Simulation summary

| Formula | Space group | System | Functional | Remark | V/N [Å3/atom] | observed |
|---|---|---|---|---|---|---|
| trigonal Ti3Nb3Al2C4 | P-3m1 | - | SevenNet-l3i5 (machine-learned potential) | - | 13.3 | - |
| monoclinic Sc2InAlN4 | Cm | at 10 GPa | AM05 | - | 10.4 | - |
| WCo | P-6m2 | - | SCAN | - | 13.0 | - |
| orthorhombic ScAlTe2H2 | Pmm2 | - | SevenNet-l3i5 (machine-learned potential) | - | 18.8 | - |
| monoclinic WMn3Co4P4 | Pm | biaxially strained by +1.5% in the (100) plane | SevenNet-0 (machine-learned potential) | - | 11.6 | - |
| rhombohedral Mg2CdZn5Se8 | R3m | - | PET-OMat-S (machine-learned potential) | - | 25.2 | - |
| BiSbSe3 | C2/m | - | r2SCAN+D3(BJ) | - | 28.5 | - |
| trigonal Ti2Pb3C3Sn2 | P3m1 | - | PET-OMat-S (machine-learned potential) | - | 21.2 | - |
| tetragonal NaFeAs | P4/nmm | +2% strain applied along the [001] axis | WC | doubtful | 17.4 | - |
| high quartz (SiO2) | - | at 9 GPa | non-SCC DFTB (tight binding) | - | 12.3 | SiO2 (P6222) at ambient pressure: volume 13.23 Å³/atom (diffraction) |
| galena (PbS) | - | - | PW91 | - | 26.9 | volume 25.98 Å³/atom (200 K, diffraction) |
| monoclinic W2MoTiSi5 | Cm | - | r2SCAN | - | 14.0 | - |
| cubic Li2InSn | Fm-3m | at 2 GPa | PBEsol | - | 18.2 | - |
| NiRu | P4/mmm | - | PBE | - | 12.4 | - |
| tetragonal Ni2Cu3 | I4/mmm | - | PBEsol | - | 10.9 | - |
| CoAuSn8 | C222 | - | PBEsol | - | 23.1 | - |